DFT results

At the DFT-r2SCAN level, Ba₂SnTiO₆ [No. 38] (+0.5% uniaxial strain along [001]) shows an energy relative to the unstrained cell of 0.217 meV/atom and a uniaxial stress, positive in tension of 1.010 GPa.
At the DFT-PBE level, CoPd₅Bi₂ [No. 51] shows a lattice constant a of 9.514 Å, a lattice constant b of 5.874 Å and a lattice constant c of 4.985 Å.
At the revPBE+D3(BJ) level, SnSi3C4 [Amm2] (remark: doubtful: it includes the strain energy of another functional's geometry) shows a formation energy of 0.08 eV/atom.
According to PBE+D3(BJ), α-SnO [No. 129] (+1% biaxial strain in the (001) plane) has an energy relative to the unstrained cell of 1.505 meV/atom and a mean in-plane stress, positive in tension of 1.593 GPa.
At the PBE+D3(BJ) level, γ-GaSe shows an elastic constant C33 of 35.05 GPa and an elastic constant C44 of 10.31 GPa.
At the DFT-PBE level, Sc₂O₃ [No. 160] (-1.2% uniaxial strain along [11-20]) (remark: doubtful) shows a mean electron effective mass of 0.88 m_e.
At the PBE+U level, NaSnFe₂F₉ [No. 15] shows a volume of 13.9 Å³/atom.
At the DFT-r2SCAN level, MoB [No. 141] (+3% biaxial strain in the (100) plane) shows a volume of 10.8 Å³/atom. When unstrained MoB (I41/amd) is measured, the volume is 10.23 Å³/atom (diffraction).
At the DFT (LDA) level, a two-dimensional structure of MoTe₂ (-0.8% uniaxial strain in its plane, at right angles to a shortest lattice vector) shows an ionization energy of 5.09 eV.
According to DFT-PBEsol, Hf₃ZrNb₂N₆ [No. 164] has a formation energy of -1.68 eV/atom.
According to PBE+D3(BJ), Zr₂Pd₃AlCl₂ [No. 119] (at 1 GPa) has a lattice constant a of 3.475 Å, a lattice constant c of 25.89 Å, a density of 6.369 g/cm³, a mean distance to the nearest neighbour of 2.580 Å, a shortest distance from Pd to its first shell of neighbours of 2.458 Å and a longest distance from Pd to its first shell of neighbours of 2.741 Å.
According to DFT-PBE, CrS₂ [No. 227] (no spin) (remark: doubtful: it includes the strain energy of another functional's geometry) has an energy relative to the ferromagnetic start of 456.9 meV per Cr atom.
According to PET-OMat-S (machine-learned potential), Cr₃Ge [No. 223] has a volume of 12.0 Å³/atom.
According to DFT-PBEsol, Hf₃Co₃Ge₂Si [No. 189] has a volume of 14.4 Å³/atom.
At the DFT (LDA) level, Y2NP [R-3m] (+1.6% uniaxial strain along [1-100], other dimensions held) shows a density of states within about 0.2 eV of the Fermi level of 0.131 states/eV per atom.
At the DFT (LDA) level, CoPS₃ [No. 5] (remark: not the ground state; doubtful) shows a net magnetic moment of 0.00 μB/atom.
At the DFT-PBE level, GaAlS₃ [No. 9] (+1.5% biaxial strain in the (001) plane) shows a mean electron effective mass of 0.41 m_e.
At the DFT-PBE level, defect chalcopyrite CdGa2Te4 [I-4] (-1.5% uniaxial strain along [001]) shows an energy relative to the unstrained cell of 0.668 meV/atom and a uniaxial stress, positive in tension of -0.365 GPa.
According to DFT-r2SCAN, GaAl₂As₂Bi [No. 156] (on the lattice of GaAl2As2Sb) has a mean distance to the nearest neighbour of 2.479 Å and a mean distance from the Bi site to its 4 nearest neighbours of 2.642 Å.
According to PBE+D3(BJ), CdZrO2Br2 [P4mm] has a volume of 19.0 Å³/atom.
According to PET-OMat-S (machine-learned potential), CdPb₃SeTe₃ [No. 123] has an elastic constant C44 of 11.31 GPa.
At the DFT (LDA) level, PbSrTi₂O₆ [No. 225] (remark: without LO-TO splitting) shows a highest zone-center phonon frequency of 839 cm-1.
According to PET-OMAD-S (machine-learned potential), In₆P₃As₂Sb [No. 115] (at 6 GPa) has a volume of 25.4 Å³/atom.
At the DFT (LDA) level, MnSbTe₃ [No. 12] shows a largest spin moment on one atom of 3.251 μB.